How well do first-principles methods describe Ca(SCN)2 (C2/c)?

Volume. Calculations give 17.24 Å³/atom with MACE-MPA-0+D3(BJ) (machine-learned potential), 16.01 Å³/atom with PBEsol+D3(BJ), 16.7 Å³/atom with PET-OMAD-S (machine-learned potential), 16.75 Å³/atom with HSEsol, 16.83 Å³/atom with r2SCAN+rVV10, 16.71 Å³/atom with PBEsol, 17.2 Å³/atom with PET-MAD-S 1.6 (machine-learned potential), 17.32 Å³/atom with r2SCAN, 17.32 Å³/atom with r2SCAN+SOC and 17.75 Å³/atom with HSE06. In the lab it is 17.37 Å³/atom (diffraction).